Calculated properties

HSE06 hybrid DFT gives cubic Cr4 Ga1 Ni1 S8 (110) (F-43m) (terminated by S (out of CrS2), with CrS (out of CrS2), NiGaCr2S4 and CrS2 beneath, from the bulk band edges) an IP of 6.02 eV.
HSE06 hybrid DFT gives the (110) surface of Cu2ZnSiSe2S2 (C2) (ending in half a plane of Zn over Se, from the bulk band edges) an IP of 5.57 eV.
HSE06 hybrid DFT gives the (100) surface of SrBiS2F (P4/nmm) (ending in SrBiS2F over SrBiS2F, from the bulk band edges) an IP of 5.06 eV.
r2SCAN+rVV10 gives monoclinic Bi3 P1 S3 (001) (P2_1/m) (S-terminated, with Bi2P beneath, from the bulk band edges) an IP of 4.60 eV.
HSE06 hybrid DFT gives orthorhombic Au2 Ba1 P4 (001) (Fddd) (terminated by a half layer of Ba, with 2 P beneath, from the bulk band edges) an IP of 2.55 eV.
HSE06 hybrid DFT predicts that monoclinic Ba3 F8 (010) (Cm) (terminated by a half layer of BaF2, with F beneath, from the bulk band edges) has an IP of 8.19 eV.
HSE06 hybrid DFT predicts that the (10-11) surface of BaBi2O6 (P-31m) (ending in O over O and Bi, from the bulk band edges) has an IP of 8.23 eV.
HSE06 hybrid DFT gives triclinic Li2Ag4P6O18·2H2O (101) (P-1) (H-terminated, with a half layer of O, Li, AgH, O and O beneath, from the bulk band edges) an IP of 6.42 eV.
HSE06 hybrid DFT predicts that the (10-11) surface of BaTi4(PO4)6 (R-3) (ending in O over O, PO2 and Ti, from the bulk band edges) has an IP of 11.23 eV.
Experimentally, GeSe0.5S0.5 (alloy, Pnma) has an ionisation energy of 5.6 eV (XPS). HSE06 hybrid DFT gives monoclinic ordered GeSe0.5S0.5 (001) (P2_1/m) (Ge-terminated, with Se beneath, from the bulk band edges) an IP of 5.02 eV.
r2SCAN+U+rVV10 gives the (0001) surface of K3Mo2Br9 (P63/m) (ending in K over 3 Br, from the bulk band edges) an IP of 6.48 eV.
HSE06 hybrid DFT gives a (111)-oriented surface of monoclinic lead diselenide (PbSe2) (C2/m) (Se-terminated, with Se and Pb beneath, from the bulk band edges) an IP of 5.15 eV.
HSE06 hybrid DFT gives cubic zirconium(IV) oxide (211) (Fm-3m) (terminated by a half layer of ZrO2, with ZrO2 beneath, from the bulk band edges) an IP of 7.32 eV.
r2SCAN meta-GGA gives monoclinic Na1 O6 Os1 Pr2 (11-3) (P2_1/c) (O-terminated, with 2 O beneath, from the bulk band edges) (remark: 4f levels left out) an IP of 4.89 eV.
In the lab, GeSe (orthorhombic (GeS-type, Pnma)) shows an ionisation energy of 5.47 eV (photoemission). r2SCAN+rVV10 gives orthorhombic germanium(II) selenide (201) (Se-terminated, with Se and 2 Ge beneath, from the bulk band edges) an IP of 5.29 eV.
r2SCAN+rVV10 predicts that rhombohedral As2 Ge1 Se4 (0001) (R-3m) (Se-terminated, with As beneath, from the bulk band edges) has an IP of 5.14 eV.